Computed values

Crystal, Space group, Case, Theory, Remark, Result, expt.
diamond-cubic germanium(100) slab, -, -, r2SCAN meta-GGA, -, surface energy per unit area 1.1 J m⁻², Ge (Fd-3m): surface energy = 1.06 J/m² ({111} implied)
NbMn2Ni9(113) slab, "P4/mmm, tetragonal", -, r2SCAN meta-GGA, -, work function Φ 4.7 eV, -
calcium scandate (CaSc2O4), "Pnma, orthorhombic", -, G0W0 from r²SCAN, -, "calculated direct–fundamental quasiparticle gap difference (G₀W₀, electron–hole interaction neglected) 0.00 eV", -
NaNd2OsO6, "P2_1/c, monoclinic", -, HSE06 hybrid DFT, 4f levels left out, calculated minimum direct band gap 2.73 eV, -
iota-phase Ce7O12, -, -, r2SCAN meta-GGA, -, bulk modulus 146 GPa, -
Ag2CdSnSe3S, "P1, triclinic", -, r2SCAN meta-GGA, -, magnetic moment 0.0 μB per atom, -
molybdenum sulfide selenide (MoSeS), "Pnma, orthorhombic", -, HSE06 hybrid DFT, -, calculated E_gap 1.5 eV, "MoSeS (Janus 1H monolayer, P3m1): optical gap = 1.75 eV (monolayer, 77 K, photoluminescence)"
Cu2GeTeS2, Cc, -, r2SCAN meta-GGA, -, bulk modulus 71 GPa, -
LiMgPd2(331) slab, "Fm-3m, cubic", -, r2SCAN meta-GGA, -, surface energy per unit area 1.3 J m⁻², -
FeAl6, "Cmcm, orthorhombic", interstitial hydrogen (H_i), r2SCAN meta-GGA, -, binding energy Eb of one inserted H atom -0.57 eV; partial atomic volume of a single added H atom 2.4 Å³; change in total cell magnetisation on addition of one hydrogen atom 0.00 μ_B, -
enargite Cu3AsS4, -, -, r2SCAN meta-GGA, -, r2SCAN-calculated ε_inf 14.48, -
Li3NiGa, "R3m, rhombohedral", -, r2SCAN meta-GGA, -, ρ_calc 3.64 g/cm3; formation energy with respect to competing phases 27 meV/atom; atomisation energy per atom 2.63 eV per atom; density of states at the Fermi level 0.42 per eV per atom, -
Zn4TeS3, "Pmn2_1, orthorhombic", -, r²SCAN+rVV10, -, flatness of the minimum-surface-energy crystal shape 1.029; area fraction of the dominant facet family in the Wulff shape 20 %; average surface energy γ_avg of the Wulff particle 0.61 J m⁻²; ΔEf (5 nm particle) -0.722 eV per atom, -
In8Al(AsF6)7F6, "R-3, rhombohedral", -, r2SCAN meta-GGA, -, ρ_calc 4.19 g/cm3; formation energy with respect to competing phases 307 meV/atom; atomisation energy per atom 3.63 eV per atom, -
W3MoSe8, "P-6m2, hexagonal", niobium on the tungsten site (Nb_W), "the study of a defect (r²SCAN+rVV10, against HSE06's band edges)", -, defect formation energy at mid-gap under the most favorable growth conditions -0.25 eV, -
Y7NiNb8O32, "P1, triclinic", -, r²SCANh, the magnetic order is undecided, maximum local moment m_max 2.00 μ_B; net magnetization 0.06 T, -
CdIn2Se4, I-42m, (103) surface, r2SCAN meta-GGA, -, valence band maximum below the vacuum level 6.3 eV, -
ruthenium oxide (RuO2), "P4_2/mnm, tetragonal", -, r2SCAN meta-GGA, -, maximum local moment m_max 0.75 μ_B; net magnetization 0.00 T; abs((N_↑ − N_↓)/(N_↑ + N_↓)) at EF 0.00 %; ferromagnetic stabilization energy relative to the lowest competing magnetic order -30 meV per magnetic atom, -
gallium tantalate (GaTaO4), "Pnc2, orthorhombic", cadmium on the gallium site (Cd_Ga), "r²SCAN, against HSE06's band edges", -, "energy of the defect's acceptor level (E_VBM = 0) 1.14 eV; min(ET − EV, EC − ET) for the deepest defect level 1.14 eV", -
Re2RhPt8, C2/m, interstitial P, r2SCAN meta-GGA, -, binding energy Eb of one inserted P atom -0.67 eV; partial atomic volume of a single added P atom 19.1 Å³; change in total cell magnetisation on addition of one phosphorus atom 0.00 μ_B, -
RbWCl6, "C2/c, monoclinic", -, r2SCAN meta-GGA, -, ρ_calc 3.60 g/cm3; formation energy with respect to competing phases -11 meV/atom; atomisation energy per atom 3.47 eV per atom, -
Ga3AlP4, "P-43m, cubic", zinc on the gallium site (Zn_Ga), derived from HSE06 and from a hydrogen-like model (on r²SCAN's band mass), -, energy separation between the dopant's acceptor level and the closer band edge 0.08 eV, -
Hf5ZrN4, "C2/m, monoclinic", -, r2SCAN meta-GGA, -, magnetic moment 0.0 μB per atom, -
NbRhSn half-Heusler, -, -, r²SCAN+rVV10, -, atomic volume 19 A^3/atom, volume = 19.21 Å³/atom (diffraction)